First-principles data

Calculations on ScCu2InO4 [C2/m] (+2% biaxial strain in the (010) plane) with PBE0 yield a theoretical band-gap energy of 3.10 eV. With DFT (PBE), we obtain for CuRh [Pmma, No. 51] (-2.4% [010] uniaxial strain) a theoretical band-gap energy of 0.00 eV. Calculations on InAlO3 [R3c] (on the lattice of GaAlO3) with HSE06@PBE yield a theoretical band-gap energy of 4.60 eV. Calculations on Pt2SiV [P2_1/m, No. 11] with DFT (PBE) yield a theoretical band-gap energy of 0.00 eV. Calculations on VN [Fm-3m] (at 9 GPa) with DFT (r2SCAN) yield a theoretical band-gap energy of 0.00 eV. When VN (NaCl type, Fm-3m) at ambient pressure is measured, the band gap is 0 eV (a metal, no gap). With DFT (PBEsol), we obtain for CrCuFeIn [P4mm, No. 99] (pressure: 2 GPa) (remark: not the ground state) a theoretical band-gap energy of 0.00 eV. With DFT-LDA, we obtain for molybdomenite (O3PbSe) (ε_biax = +1.6% in the (001) plane, all other strains zero) a theoretical band-gap energy of 2.59 eV. In the lab, unstrained O3PbSe (P21/m) shows a band gap of 3.17 eV. Calculations on AgPdSiTi [F-43m, No. 216] with DFT (PBEsol) yield a theoretical band-gap energy of 0.00 eV. With DFT (PBEsol), we obtain for Ge6HfSi5 [Cm, No. 8] a theoretical band-gap energy of 0.00 eV. Calculations on LaLuAl2O6 [P-3m1] (+2.25% biaxial strain in the (11-20) plane) with HSE06@PBE yield a theoretical band-gap energy of 5.06 eV. Calculations on ordered Si0.5Ge0.5 [Imm2, No. 44] with vdW-DF2 yield a theoretical band-gap energy of 0.68 eV. As measured, Si0.5Ge0.5 (alloy, amorphous) has an optical gap of 1.45 eV (film, hydrogenated a-Si,Ge:H, about 50 at.% Ge, glow discharge, Tauc plot). Calculations on ordered Mg0.375Zn0.625Te [Pmm2, No. 25] (Pmm2 chemical order, 58% hetero-pairs) with DFT (PBEsol) yield a theoretical band-gap energy of 1.53 eV. Calculations on rock-salt BrNa [Fm-3m, No. 225] (-1.5% biaxial strain parallel to (111)) with hybrid DFT (HSE06) yield a theoretical band-gap energy of 5.21 eV. When unstrained BrNa (Fm-3m) is measured, the band gap is 7.7 eV (single crystal). With hybrid DFT (HSE06), we obtain for Pb2Sc2Se5 [P-3m1, No. 164] a theoretical band-gap energy of 0.70 eV. With DFT (r2SCAN), we obtain for GeSiSn [Cm, No. 8] a theoretical band-gap energy of 0.30 eV. Calculations on Al2HgS4 [P-42m, No. 111] with HSEsol yield a theoretical band-gap energy of 2.37 eV. Calculations on defect chalcopyrite Al2HgTe4 (pressure: 2 GPa) with hybrid DFT (HSE06) yield a theoretical band-gap energy of 1.78 eV. Calculations on HfN3VZr [P3m1, No. 156] ([11-20], [0001] shear strain component = +6.75%) with DFT (PBE) (remark: doubtful) yield a theoretical band-gap energy of 0.00 eV. With PBE0@PBE, we obtain for ordered MoS0.5SeTe0.5 [P3m1, No. 156] (ε_biax = +1.6% in the (0001) plane, all other strains zero) a theoretical band-gap energy of 1.40 eV. With GW (G0W0 from PBE), we obtain for TiSiO4 [I-4] a theoretical band-gap energy of 7.10 eV. With PBE0@PBE, we obtain for O5Ta2 [I4/mmm, No. 139] a theoretical band-gap energy of 4.14 eV. In the lab, O5Ta2 (Amm2) shows a band gap of 4.0 eV (powder, diffuse reflectance). With DFT (PBE), we obtain for B2C6Cs [Amm2, No. 38] (-1.6% [010] uniaxial strain) a theoretical band-gap energy of 0.00 eV. Calculations on ordered Si0.5Sn0.5 [P3m1, No. 156] (ε_biax = -1.5% in the (0001) plane, all other strains zero) with DFT-LDA yield a theoretical band-gap energy of 0.42 eV. Calculations on Y3AlN4 [R-3m] (on the lattice of Y3ScN4) with hybrid DFT (HSE06) yield a theoretical band-gap energy of 1.48 eV.